DFT-PBE run on rutile (TiO₂) finished: V/N = 10.6 Å3/atom [measured: volume = 10.41 Å³/atom (diffraction)]
rigid-ion Morse (force field) run on cubic CaSrTiZrO₆ [F4̄3m] finished: V/N = 12.9 Å3/atom